In experiments on Zn2GeO4 (R-3), the band gap is 4.68 eV. Within HSE06, cubic spinel Zn₂GeO₄ is found to have a calculated band gap of 3.47 eV.

Within r²SCANh, ZrCa₁₁C₂₄ [C2/m] is found to have a calculated band gap of 1.16 eV.

Be₃SiPS₂Cl₃ [I2₁2₁2₁] was studied in an optimally tuned hybrid, where its calculated band gap equals 5.00 eV.

Within r2SCAN, In₂NaCsF₆ [Pc] is found to have a calculated band gap of 4.01 eV.

In2AlAs3 [Pmn21] was studied in G0W0 with spin-orbit coupling, where its calculated band gap equals 1.05 eV.

Within r2SCAN, Co₁₅Ge₂Si₃ [P4/mmm] is found to have a calculated band gap of 0.00 eV.

Nb₃₂Ge₁₅B [Cm] was studied in PBEsol, where its calculated band gap equals 0.00 eV.

Sn₁₂Cu₄Ni₈Zr₇Sc₅ [Cm] was studied in r2SCAN, where its calculated band gap equals 0.00 eV.

Y2Be3N4 [Fmmm] was studied in r2SCAN, where its calculated band gap equals 1.04 eV.

As4SeS2 [Pnma] was studied in DD-r²SCANH with spin-orbit coupling, where its calculated band gap equals 2.89 eV.

ScPb₅NaO₁₂ [P2₁/m] was studied in HSE06, where its calculated band gap equals 1.68 eV.

VCuCs₂Se₄ [Fddd] (start: r²SCAN) was studied in GW (G0W0@r²SCAN), where its calculated band gap equals 2.08 eV.

Ac3V2N6 [I4/mmm] was studied in r2SCAN, where its calculated band gap equals 0.00 eV.

V₃La₂K₃O₁₂ [C2/c] was studied in r2SCAN, where its calculated band gap equals 4.14 eV.

W₉S₁₆ [Cmcm] was studied in HSE06, where its calculated band gap equals 1.18 eV.

Within HSE06, Pb2TiO6 [Pbcn] is found to have a calculated band gap of 2.15 eV.

Li8TaNb7O24 [R3] was studied in HSE06, where its calculated band gap equals 5.04 eV.

Within DD-RSH-CAM, Dy3Al5O12 [Ia-3d] (remark: 4f levels left out) is found to have a calculated band gap of 8.03 eV.

Within r2SCAN, Y2O2Te [Amm2] is found to have a calculated band gap of 1.68 eV.

Within HSE06, In₂LiRbF₆ [R3m] is found to have a calculated band gap of 4.43 eV.

In experiments on La2Ti2O7 (P21), the optical gap is 4.0 eV. Within HSE06, pyrochlore La2Ti2O7 [Fd-3m] is found to have a calculated band gap of 4.43 eV.

Within r2SCAN, Ni3Pt2In2Ga8 [R-3m] is found to have a calculated band gap of 0.00 eV.

Within HSE06, Al3SbTe2Se [Pc] is found to have a calculated band gap of 2.42 eV.

Within HSE06, Nb₃I₆F [Cmce] is found to have a calculated band gap of 0.94 eV.

Within HSE06, Nb2HgZn5 [P4/mmm] is found to have a calculated band gap of 0.00 eV.

Within HSE06, AlGaCuAgTe₄ [I-4] is found to have a calculated band gap of 1.51 eV.

Within HSE06, TaZnEuLaO₆ [Pc] is found to have a calculated band gap of 2.12 eV.

Within HSE06, In₄RbAs₃Te₂ [P-4m2] is found to have a calculated band gap of 0.73 eV.

Within r²SCAN+rVV10, HgF₂·H₂O [Pnma] is found to have a calculated band gap of 2.33 eV.

Gd₃GeO₅N [Cmc2₁] was studied in HSE06, where its calculated band gap equals 4.10 eV.

Sr₅NaGeSe₅ [Amm2] was studied in HSE06, where its calculated band gap equals 2.07 eV.

Experimentally, Zn3WN4 (Pmn21) has a band gap of 4.0 eV (powder, diffuse reflectance). Zn3WN4 [Pmn21] was studied in HSE06, where its calculated band gap equals 3.83 eV.